Calculated properties

Ni20Ti3P6 [#160] / r2SCAN / shear modulus: 54 GPa / Young's modulus: 149 GPa
rock-salt LuBi [Fm-3m] / r²SCAN+rVV10 / shear modulus: 41 GPa / Young's modulus: 101 GPa
Au2Si [#225] / PBEsol / shear modulus: 31 GPa / Young's modulus: 87 GPa
Sn2Cs4Br3Cl9 [#8] / r2SCAN / shear modulus: 5 GPa / Young's modulus: 13 GPa
SrO [P63/mmc] / r²SCAN+rVV10 / shear modulus: 53 GPa / Young's modulus: 134 GPa; vs observed: SrO (Fm-3m): shear modulus 58.7 GPa; SrO (cubic, Fm-3m): Young's modulus 143 GPa (polycrystal, 293 K)
RaTe [#225] / r²SCAN+rVV10 / shear modulus: 17 GPa / Young's modulus: 43 GPa
Mo2RuSe4 [#2] / r²SCAN+rVV10 / shear modulus: 33 GPa / Young's modulus: 82 GPa
TiHfZn2N4 [#31] / r2SCAN / shear modulus: 56 GPa / Young's modulus: 151 GPa
YGaB2O6 [#148] / r2SCAN / shear modulus: 79 GPa / Young's modulus: 205 GPa
IrY2O6 [#14] / r2SCAN / shear modulus: 40 GPa / Young's modulus: 100 GPa
FeO [#119] / r²SCAN+U / shear modulus: 29 GPa / Young's modulus: 80 GPa; vs observed: FeO (cubic, Fm-3m): shear modulus 46.8 GPa (single crystal, isotropic average from single-crystal constants, nonstoichiometric wüstite, zero-pressure value of linear fit, GHz ultrasonic interferometry)
L12 Pt3Ti / r2SCAN / shear modulus: 117 GPa / Young's modulus: 306 GPa